Computed values

We ran vdW-DF2 on a 2D sheet of MoWS2Te2 (space group Cm) (1 ML) and found that its calculated min. direct gap is 1.465 eV.

When zinc-blende SiGe (space group F-43m) is calculated with DFT (LDA), the calculated min. direct gap is 1.207 eV.

We ran HSE03 on the (110) surface of β-Y2Si2O7 (space group C2/m) (10.7 Å film) and found that its calculated min. direct gap is 5.575 eV.

We ran HSE06@PBE on the (11-20) surface of SnGeSeTe (space group R3m) (8.4 Å film) and found that its calculated min. direct gap is 1.098 eV.

We ran DFT (LDA) on a 2D sheet of BN (space group Fmm2) (4L) and found that its calculated min. direct gap is 3.942 eV. In the lab, BN (hexagonal (layered), P63/mmc) shows a smallest direct gap of 6.42 eV (film, 300 K, photocurrent excitation spectroscopy).

When the (11-20) face of SnPbO2 (space group R3m) (3.8 Å thick film) is calculated with DFT-PBE, the calculated min. direct gap is 2.143 eV.

We ran hybrid DFT (HSE06) on arsenopyrite-type RuSbTe and found that its calculated min. direct gap is 1.307 eV. Experimentally, it has a band gap of 0.5 eV (thermal gap, from data above 500 K, resistivity vs temperature).

We ran PBE+D3 on the (100) surface of In5As4Sb (space group I-4m2) (4.4 Å film) and found that its calculated min. direct gap is 1.266 eV.

We ran HSE06@PBE on the (100) face of HInO2 (space group Pmn21) (6.6 Å thick film) and found that its calculated min. direct gap is 3.442 eV. In experiments on HInO2 (Pmn21), the optical gap is 3.7 eV (at an unstated temperature, by diffuse reflectance, on a powder).

When a 2D sheet of CuSbPCl (space group P3m1) (1 ML) is calculated with HSEsol, the calculated min. direct gap is 1.699 eV.

When the (001) face of AlGaInN3 (space group P21) (9.8 Å thick film) is calculated with DFT-PBE, the calculated min. direct gap is 1.732 eV.

When the (0001) surface of β-Si3N4 (space group P63/m) (4.4 Å film) is calculated with GLLB-SC, the calculated min. direct gap is 3.400 eV. In experiments on bulk Si3N4 (Fd-3m), the band gap is 4.85 eV (powder, soft X-ray emission and absorption).